{"formula": "Al3N2As", "sg": "#44", "xc": "MACE-MPA-0 (machine-learned potential)", "cell volume per atom [A^3/atom]": 14}
{"formula": "VWO5", "sg": "#38", "xc": "CHGNet 0.3.0 (machine-learned potential)", "cell volume per atom [A^3/atom]": 13}
{"formula": "MoCrBi4", "sg": "#5", "xc": "DFT (LDA)", "magnetic moment [μ_B/atom]": 0.0}
{"formula": "Mg3Zn2Cd3Te8", "sg": "#6", "xc": "PET-OMat-S (machine-learned potential)", "cell volume per atom [A^3/atom]": 34}
{"formula": "VSiC2", "sg": "#186", "xc": "DFT-PBEsol", "cell volume per atom [A^3/atom]": 11}
{"formula": "NbW3SSe7", "sg": "#156", "case": "[1-100] axis strained uniaxially by +1%", "xc": "DFT-PBE", "calculated E_gap [eV]": 0.0}
{"formula": "CuGaF4", "sg": "Cmmm", "case": "on the lattice of CuInF4", "xc": "DFT-PBEsol", "magnetic moment [μ_B/atom]": 0.0}
{"formula": "NiSiC", "sg": "#216", "xc": "MACE-MPA-0 (machine-learned potential)", "remark": "without LO-TO splitting", "highest optical phonon frequency at Γ [cm^-1]": 349}
{"formula": "Sc2AlGaO6", "sg": "#8", "case": "(010) biaxial strain, ε = -2.4%", "xc": "DFT-PBE", "cell volume per atom [A^3/atom]": 11}
{"formula": "In2Al3P2As3", "sg": "#160", "case": "(11-20) biaxial strain, ε = -0.5%", "xc": "RPBE", "cell volume per atom [A^3/atom]": 25}
{"formula": "fluorite-type CoSi2", "sg": "Fm-3m", "case": "-0.5% uniaxial strain along [111]", "xc": "DFT-r2SCAN", "lowest q = 0 optical phonon frequency ν_opt (minus sign if imaginary) [cm^-1]": 340.8}
{"formula": "Ag6SiSb", "sg": "Pmm2", "xc": "PET-OMAD-S (machine-learned potential)", "remark": "without LO-TO splitting", "highest optical phonon frequency at Γ [cm^-1]": 176}
{"formula": "KCu2NbSe4", "sg": "#40", "case": "(001) in-plane biaxial strain of -2.4%, no out-of-plane cell relaxation", "xc": "DFT-PBE", "remark": "doubtful", "harmonic mean of the directional hole effective masses [mₑ]": 1.000}
{"formula": "polar orthorhombic hafnium dioxide", "sg": "#29", "case": "(001) biaxial strain, ε = -1%", "xc": "PET-MAD-S 1.6 (machine-learned potential)", "cell volume per atom [A^3/atom]": 11, "experimental value": "unstrained HfO2 (P21/c): volume 11.53 Å³/atom (diffraction)"}
{"formula": "NbTi3O8", "sg": "#12", "case": "(001) biaxial strain, ε = -2.4%", "xc": "DFT-PBEsol", "strain energy Es [meV per atom]": 11.31, "half-trace of the in-plane stress tensor (compression negative) [GPa]": -7.008}
{"formula": "vanadia", "sg": "#8", "case": "same cell size and shape as Ta2O5", "xc": "DFT-PBEsol", "calculated minimum direct band gap [eV]": 1.575, "experimental value": "unstrained V2O5 (Pmmn): smallest direct gap 2.3 eV (powder, diffuse reflectance)"}